First-principles data

Zr2N2S (P-3m1), +2.4% biaxial strain in the (11-20) plane
functional: HSE06@PBE
computed smallest valence-to-conduction band gap at the same k-point: 2.864 eV

CrHfN2 (P-3m1, No. 164)
functional: SevenNet-l3i5 (machine-learned potential)
lowest q = 0 optical phonon frequency ν_opt (minus sign if imaginary): 100.2 1/cm

Cu2NiPt (C2/m, No. 12)
functional: PBE
lowest q = 0 optical phonon frequency ν_opt (minus sign if imaginary): 106.4 1/cm

NbZrF6 (Fm-3m, No. 225)
functional: PBEsol
a-axis length: 8.240 Å
ρ_calc: 3.540 g/cm3
mean distance to the closest neighbouring atom: 2.058 Å
minimum first-shell distance around Zr: 2.057 Å
distance from Zr to its farthest first-shell neighbor: 2.057 Å

ScGaN2 (P3m1), +5.4% shear strain between [11-20] and [0001]
functional: PBEsol
computed smallest valence-to-conduction band gap at the same k-point: 2.331 eV

SnZrSe4 (Cmmm, No. 65)
functional: LAK
computed E_gap: 0.00 eV

CoPd2Fe (P2/m)
functional: PET-OMat-S (machine-learned potential)
mean atomic volume: 13.6 Å^3/atom

WSSe (P-6m2, No. 187), -1.6% biaxial strain in the (0001) plane
functional: PET-MAD-S 1.6+D3(BJ) (machine-learned potential)
mean atomic volume: 18.8 Å^3/atom

copper (Cu) (Fm-3m, No. 225), at 2.5 GPa
functional: LDA
mean atomic volume: 11.0 Å^3/atom
experimental value: Cu (Fm-3m) at ambient pressure: volume = 11.83 Å³/atom (diffraction)

Ni3MnO4 (P2/m, No. 10), -1% biaxial strain in the (001) plane
functional: PBEsol
a-axis length: 2.944 Å
lattice parameter b: 5.813 Å
lattice constant c: 4.203 Å
ρ_calc: 6.810 g/cm3
mean distance to the closest neighbouring atom: 2.062 Å
minimum first-shell distance around O: 2.055 Å

AlLuSc2O6 (R3, No. 146)
functional: SevenNet-l3i5 (machine-learned potential)
lowest q = 0 optical phonon frequency ν_opt (minus sign if imaginary): 150.0 1/cm

NbW2TiO8 (Cmm2, No. 35)
functional: PET-OMat-S (machine-learned potential)
remark: doubtful: it relaxed to a cell whose proportions differ from the given one's by over 8%; without LO-TO splitting
maximum zone-center phonon frequency (no LO-TO splitting): 685 1/cm

VAlS4 (P-6m2, No. 187)
functional: PBE+D3(BJ)
near-Fermi-level density of states (DOS, window half-width ≈ 0.2 eV): 0.650 states/eV per atom
spin polarization ratio near the Fermi energy: -35.32 %
largest atomic spin magnetic moment: 0.724 Bohr magnetons

Sn2V (Fddd, No. 70), +1.6% uniaxial strain along [010]
functional: PET-OMAD-S (machine-learned potential)
mean atomic volume: 19.7 Å^3/atom
experimental value: unstrained Sn2V (Fddd): volume = 20.24 Å³/atom (diffraction)

In4AuCo (R-3m, No. 166), +2.4% biaxial strain in the (10-10) plane
functional: CHGNet 0.3.0 (machine-learned potential)
remark: doubtful: it relaxed to a cell whose proportions differ from the given one's by over 8%
mean atomic volume: 22.2 Å^3/atom

BCl3 (P63/m)
functional: PET-MAD-S 1.6 (machine-learned potential)
mean atomic volume: 24.2 Å^3/atom
experimental value: volume = 26.21 Å³/atom (diffraction)